Computed values

At the TPSS level, Ti2Nb2CN3 (space group Cmmm, No. 65) shows a calculated band-gap energy of 0.0 eV.

According to GGA-PBE, a sheet of BiSbSeTe2 (+0.8% uniaxial strain in its plane, at right angles to a shortest lattice vector) (remark: doubtful: the k-points may have missed a band edge, or a crossing of bands) has an ionization potential of 5.3 eV.

According to GGA-PBE, VLi3Te4 (space group Pm-3m, No. 221) has an electronic density of states near the Fermi level (within about 0.2 eV) of 0.911 states/eV per atom, a spin polarization ratio near the Fermi energy of 77.63 % and a largest local spin magnetic moment μ_spin of 4.121 Bohr magnetons.

According to MACE-MPA-0 (machine-learned potential), 2H-SiC (space group P63mc) (-2% biaxial strain in the (11-20) plane) (remark: without LO-TO splitting) has an ω_max(Γ) of 884 cm^-1. In the lab, unstrained SiC (3C (zinc blende), F-43m) shows a highest zone-centre phonon of 797.5 cm⁻¹ (292 K, FTIR reflectance).

According to PW91, RbLiCd2Cl6 (space group P4/mmm) (at 3 GPa) has a calculated min. direct gap of 2.714 eV.

At the PET-OMAD-S (machine-learned potential) level, PtAgPb (space group Imma) (remark: doubtful: it relaxed to a cell whose proportions differ from the given one's by over 8%) shows a volume per atom of 20 Å3/atom.

At the PET-OMat-S (machine-learned potential) level, GeAs2STe3 (space group Imm2, No. 44) (at 3 GPa) shows a volume per atom of 26 Å3/atom.

At the SevenNet-0 (machine-learned potential) level, Ru4GeSi (space group P-6m2) shows a volume per atom of 14 Å3/atom.